DFT results

formula	symmetry	case	observed	method	remark	result
AuV6Ge	Pm-3	-	-	r2SCAN+SOC	-	magnetic anisotropy energy density -0.15 MJ/m³; MCA energy -0.018 meV per magnetic atom
GaPd6W	P4/mmm	-	-	r2SCAN	-	quadratic spin-wave dispersion coefficient 364 meV Å²; micromagnetic exchange stiffness 0.85 pJ/m
Cu4In3AlSe8	P1	-	-	r2SCAN	-	RMS atomic displacement (Cu, a axis, 298 K) 0.138 Å; root-mean-square displacement of copper atoms along b at 298 K 0.135 Å; rms thermal displacement of Cu atoms parallel to c at 298 K 0.137 Å; RMS atomic displacement (In, a axis, 298 K) 0.112 Å; root-mean-square displacement of indium atoms along b at 298 K 0.111 Å; rms thermal displacement of In atoms parallel to c at 298 K 0.111 Å
Al2CrHf6	P-62m	-	-	r2SCAN+SOC	-	magnetic anisotropy energy density 1.14 MJ/m³; MCA energy 1.3 meV per magnetic atom
Pt2IrNi2	R-3m	-	-	r2SCAN+SOC	-	orbital contribution to the Ir magnetic moment with spins oriented along the c axis 0.053 Bohr magnetons; orbital contribution to the Pt magnetic moment with spins oriented along the c axis 0.057 Bohr magnetons; orbital moment per Ni atom (M ∥ a) 0.009 Bohr magnetons; orbital moment per Ir atom (M ∥ a) 0.147 Bohr magnetons; orbital moment per Pt atom (M ∥ a) 0.078 Bohr magnetons
PdCoO2(0001)/NiTiO3(0001) junction	-	-	-	r2SCAN+rVV10	this method failed a lab check: work of separation	work of interfacial separation 2.48 J/m^2
1L-PbI2/Y(0001)	-	-	-	r2SCAN+rVV10 with HSE06 band edges	the sheet didn't stay whole; this method failed a lab check: a barrier's change between two contacts, against spectra	electron barrier height 1.482 eV
AuNiGe2	P-3m1	-	-	r2SCAN	-	magnitude of CQ(Au) 328 MHz; maximum gold nuclear quadrupole resonance (NQR) frequency 164 MHz
ordered Hg0.5Cd0.5Se	I-42d	-	-	r2SCAN+rVV10	-	electric field gradient Vzz at Hg 0.196 ×10²¹ V/m²; electric field gradient asymmetry η at the mercury nucleus 0.00; magnitude of CQ(Hg) 1.83 MHz; maximum mercury nuclear quadrupole resonance (NQR) frequency 0.915 MHz
Au2IrMg8	C2/m	-	-	r2SCAN	-	electric field gradient Vzz at Ir -7.41 ×10²¹ V/m²; electric field gradient asymmetry η at the iridium nucleus 0.33; magnitude of CQ(Ir) 146 MHz; maximum iridium nuclear quadrupole resonance (NQR) frequency 74.4 MHz; electric field gradient Vzz at Au 12.7 ×10²¹ V/m²; electric field gradient asymmetry η at the gold nucleus 0.55
LaAuGa5	P4/mmm	197Au Mössbauer spectrum	-	r2SCAN	-	quadrupolar splitting for Au -0.18 mm/s; electric field gradient Vzz at Au -1.74 ×10²¹ V/m²; electric field gradient asymmetry η at the gold nucleus 0.00
Zr2Cr3Mn	C2/m	-	-	r2SCAN+SOC	-	Mn orbital moment for magnetization along the b axis 0.007 Bohr magnetons; m_orb(Mn) for M ∥ [−0.44 0 1] 0.003 Bohr magnetons
GaxFe1−xN (x = 0.5)	F-43m	disordered solid solution	-	HSE06	-	theoretical energy band gap 2.35 eV
U2(C2O4)F6·2H2O	C2/c	at 300 K	-	r2SCAN+U	-	percentage contribution of four-phonon processes to the scattering of heat-carrying phonons 9; percentage of lattice thermal conductivity from wave-like tunnelling 17
K2Sm2IrO7	R-3c	193Ir Mössbauer spectrum	-	r2SCAN	-	quadrupolar splitting for Ir 1.15 mm/s; electric field gradient Vzz at Ir 7.46 ×10²¹ V/m²; electric field gradient asymmetry η at the iridium nucleus 0.03
ordered CuIn0.5Ga0.5Se2	I-42m	-	-	HSE06+SOC	-	undoped electrical conductivity over relaxation time at 600 K 0.0017 ×10¹⁸ per Ω m s; undoped electrical conductivity over relaxation time at 900 K 0.042 ×10¹⁸ per Ω m s
Ca3TeS2	P-3m1	-	-	r2SCAN+SOC	-	undoped electrical conductivity over relaxation time at 600 K 1.7e-05 ×10¹⁸ per Ω m s
GaCrIr2	P4/mmm	-	-	r2SCAN	-	electric field gradient Vzz at Ir 17.0 ×10²¹ V/m²; electric field gradient asymmetry η at the iridium nucleus 0.00; magnitude of CQ(Ir) 335 MHz; maximum iridium nuclear quadrupole resonance (NQR) frequency 168 MHz
MgAg(100)/SiO2(100) (I-42d) junction	-	-	-	r2SCAN+rVV10	-	interface dipole Δ -1.14 eV
Ti5Ge3	P63/mcm	-	formation enthalpy = -558.4 kJ/mol (powder, 298 K, Knudsen effusion mass spectrometry)	r2SCAN0	-	ΔEf -0.76 eV per atom
GaPtTi	P63/mmc	-	-	r2SCAN	-	hyperbolic window width 0.00 eV
amorphous Sb24Se76	-	-	-	r2SCAN+rVV10	-	average coordination number 2.260
Zn2SrAs2	P-3m1	missing As atom	-	HSE06	further charges may be stable	(+/2−) defect level above the top of the valence band 0.95 eV; (+/2−) defect level below the bottom of the conduction band 0.19 eV
Ni14FeSi	P4/mmm	-	-	r2SCAN+SOC	-	magnetic anisotropy energy density 0.25 MJ/m³; MCA energy 0.018 meV per magnetic atom; anisotropy field Ba 0.77 T; magnetic hardness parameter √(K/(μ₀M_s²)) 0.68; BH_max limit 133 kJ/m³